First-principles data

| Compound | Space group | System | expt. | Method | Remark | Result |
|---|---|---|---|---|---|---|
| Mo2ReS4Se2 | Cm | sheet, 1 layer | - | optB88-vdW | doubtful: it includes the strain energy of another functional's geometry | heat of formation -0.66 eV/atom |
| Sr<sub>4</sub>SbBr<sub>5</sub> | C2/m, #12 | (010) slab, slab thickness = 9.2 Å | - | optB88-vdW | - | electron affinity (EA) 3.16 eV |
| MgZrN<sub>2</sub> | - | (001) thin film, ~11 Å slab cut parallel to {11-20} of the hexagonal parent structure, with Ca occupying the outermost Mg sites | - | HSEsol | - | ionization potential (IP) 3.55 eV |
| ordered Mg<sub>3</sub>In<sub>0.5</sub>Al<sub>0.5</sub> | P4/mmm, #123 | manganese substitutional on magnesium (MnMg) (next to 4 In and 8 Mg), 1/24 substitution | - | r²SCAN | - | ΔE<sub>sub</sub> 0.28 eV |
| CoNi<sub>4</sub>Pd | P4/mmm, #123 | - | - | r²SCAN | - | total magnetic moment per atom 0.85 μB/atom |
| Fe6AlGe | P4/mmm | Zn substituting for Ge, 1 in 4 | - | GGA-PBEsol | - | ΔE<sub>sub</sub> 0.63 eV |
| NbRu3Ge2 | P4/mmm | - | - | r²SCAN | - | electronic density of states near the Fermi level (within about 0.2 eV) 0.548 states/eV per atom |
| HfNb<sub>2</sub>Te<sub>6</sub> | C2/m, #12 | - | - | r2SCAN+D3(BJ) | - | average bond length from Nb to its 6 closest atoms 2.820 Å |
| CaCo<sub>2</sub>P<sub>2</sub> | - | (100) thin film, around 8 Å in thickness, indices relative to the ordered structure's axes | - | HSE | - | electronic density of states near the Fermi level (within about 0.2 eV) 0.488 states/eV per atom |
| HgZn3Te4 | Cm | (010) surface, 10.9 Å film | - | HSE | - | average nearest-neighbor distance ⟨d<sub>NN</sub>⟩ 2.645 Å; separation of the film's two opposite outermost atomic planes 9.491 Å; shortest interatomic distance 2.591 Å |
| Hf<sub>2</sub>Ti<sub>5</sub>N<sub>7</sub> | R-3m, #166 | lead substitutional on titanium (PbTi) (site 3 of 3), Pb doping level: 6.67% | - | GGA-PBEsol | - | electronic density of states near the Fermi level (within about 0.4 eV) 0.383 states/eV per atom |
| RbAu<sub>2</sub>PSe<sub>4</sub> | I222, #23 | (010) slab, slab thickness = 16.0 Å | - | HSE | - | electron affinity (EA) 3.28 eV |
| Y<sub>2</sub>BiTe | R-3m, #166 | - | - | AM05 | doubtful: it includes the strain energy of another functional's geometry | heat of formation -1.18 eV/atom |
| MgLa3Al2 | P4/mmm | (110) surface, 7.9 Å film | - | r2SCAN+SOC | - | surface energy per unit area 0.90 J/m² |
| post-perovskite MgGeO<sub>3</sub> | - | gold substitutional on magnesium (AuMg), 1/6 substitution | undoped MgGeO3 (Pbca): optical gap = 5.68 eV (polycrystal, 295 K, diffuse reflectance) | GW (G0W0 from r2SCAN) | - | calculated max. energy gap near E<sub>F</sub> 2.595 eV; calculated gap between the highest occupied and lowest unoccupied levels 2.595 eV |
| Ta<sub>2</sub>Co | I4/mcm, #140 | zirconium substitutional on tantalum (ZrTa), 1/16 substitution | - | rev-vdW-DF2 | - | electronic density of states near the Fermi level (within about 0.4 eV) 0.935 states/eV per atom |
| Ca<sub>3</sub>NTe | Pm-3m, #221 | neutral native nitrogen interstitial (N<sub>i</sub>), 40 atoms/cell | - | GGA-PBEsol | - | electronic density of states near the Fermi level (within about 0.4 eV) 0.358 states/eV per atom |
| Pd<sub>6</sub>NiAg<sub>2</sub>Sn<sub>3</sub> | C2/m, #12 | - | - | GGA-PBEsol | doubtful: the average over energy may be far from the value at the Fermi level itself, and can even change the other way | electronic density of states near the Fermi level (within about 0.4 eV) 0.431 states/eV per atom |
| ordered SnGe<sub>0.5</sub>Si<sub>1.5</sub>N<sub>4</sub> | C2/m, #12 | aluminum substitutional on silicon (AlSi) (6-fold site), 1/6 substitution | - | HSE | doubtful: it includes the strain energy of another functional's geometry | ΔE<sub>sub</sub> 0.63 eV |
| MgLu2TiO6 | P21/c | (010) surface, 5.5 Å film | - | HSE | - | surface energy per unit area 1.33 J/m² |
| SiSe | Cmc2<sub>1</sub>, #36 | two-dimensional crystal, number of layers: 2 | - | LDA | - | electron affinity (EA) 4.11 eV |
| YSc<sub>4</sub>AlN<sub>6</sub> | Pmmm, #47 | - | - | GW (G0W0 from HSE06) | - | calculated max. energy gap near E<sub>F</sub> 1.281 eV; calculated gap between the highest occupied and lowest unoccupied levels 1.281 eV |
| Mg<sub>7</sub>Sn | I4/mmm, #139 | (100) slab, slab thickness = 6.7 Å | - | BEEF-vdW | doubtful: it includes the strain energy of another functional's geometry | surface energy per unit area 0.76 J/m² |
| ordered AlP<sub>0.8</sub>Sb<sub>0.2</sub> | Imm2, #44 | - | - | r²SCAN | - | atomic volume 22.0 Å3/atom |